{"formula": "V₆RuMo", "sg": "Amm2, #38", "xc": "r2SCAN", "room-temperature resistivity [μΩ-cm]": 21}
{"formula": "Zr₄In₂CO", "sg": "P3̄m1, #164", "xc": "PBEsol", "room-temperature resistivity [μΩ-cm]": 61}
{"formula": "V₃C₂Si", "sg": "P6₃/mmc, #194", "case": "on the lattice of Ti3C2Si", "xc": "r2SCAN", "remark": "doubtful", "room-temperature resistivity [μΩ-cm]": 78}
{"formula": "IrCu₃", "sg": "I4/mmm, #139", "xc": "r2SCAN", "room-temperature resistivity [μΩ-cm]": 20}
{"formula": "YPdSi2", "sg": "R-3m", "case": "on the lattice of YPdGe2", "xc": "r2SCAN", "room-temperature resistivity [μΩ-cm]": 31}
{"formula": "La₂SbTe", "sg": "P4/mmm, #123", "xc": "PBEsol", "room-temperature resistivity [μΩ-cm]": 22}
{"formula": "MoAs", "sg": "P4/nmm, #129", "case": "on the lattice of MoSi", "xc": "r2SCAN", "room-temperature resistivity [μΩ-cm]": 11}
{"formula": "CuAl5", "sg": "I4/mcm", "xc": "r2SCAN", "room-temperature resistivity [μΩ-cm]": 12}
{"formula": "PdAuSb₂", "sg": "P3̄m1, #164", "xc": "r2SCAN", "room-temperature resistivity [μΩ-cm]": 18}
{"formula": "TiCuIn", "sg": "P63/mmc", "xc": "PBEsol", "room-temperature resistivity [μΩ-cm]": 33}
{"formula": "Pt₂RhCu₅", "sg": "I4/mmm, #139", "xc": "r2SCAN", "room-temperature resistivity [μΩ-cm]": 11}
{"formula": "WP", "sg": "P6̄m2, #187", "xc": "r2SCAN", "room-temperature resistivity [μΩ-cm]": 10, "expt.": "WP (orthorhombic MnP-type (B31), Pnma): resistivity = 40 μΩ cm (single crystal, 295 K, four-probe resistivity)"}
{"formula": "TiMo₃Ga₂C₂", "sg": "P3m1, #156", "xc": "r2SCAN", "room-temperature resistivity [μΩ-cm]": 37}
{"formula": "ZrGe₂", "sg": "Fddd, #70", "xc": "PBEsol", "room-temperature resistivity [μΩ-cm]": 15, "expt.": "ZrGe2 (Cmcm): resistivity = 410 μΩ cm (298 K)"}
{"formula": "Pd2Si", "sg": "R-3m", "xc": "PBEsol", "room-temperature resistivity [μΩ-cm]": 7, "expt.": "Pd2Si (P-62m): resistivity = 30 μΩ cm"}
{"formula": "LaPt₂Sn", "sg": "R3̄m, #166", "case": "on the lattice of LaPt2Ga", "xc": "r2SCAN", "room-temperature resistivity [μΩ-cm]": 20}
{"formula": "Au2PdSn", "sg": "I-4m2", "xc": "PBEsol", "room-temperature resistivity [μΩ-cm]": 26}
{"formula": "BaCaMg₂In₂", "sg": "P3̄m1, #164", "xc": "PBEsol", "room-temperature resistivity [μΩ-cm]": 42}
{"formula": "Ti₃Sn", "sg": "Cmcm, #63", "xc": "PBEsol", "room-temperature resistivity [μΩ-cm]": 87}
{"formula": "ScV₂B₆", "sg": "P6/mmm, #191", "xc": "PBEsol", "room-temperature resistivity [μΩ-cm]": 10}
{"formula": "NbNiGe", "sg": "P4/nmm, #129", "case": "on the lattice of ZrNiGe", "xc": "PBEsol", "room-temperature resistivity [μΩ-cm]": 63}
{"formula": "TaNb2V2N5", "sg": "P3m1", "xc": "PBEsol", "remark": "doubtful", "room-temperature resistivity [μΩ-cm]": 32}
{"formula": "BaPdNiGa", "sg": "R3m", "xc": "r2SCAN", "room-temperature resistivity [μΩ-cm]": 29}
{"formula": "Ta2NbMoP4", "sg": "Pmm2", "xc": "PBEsol", "room-temperature resistivity [μΩ-cm]": 22}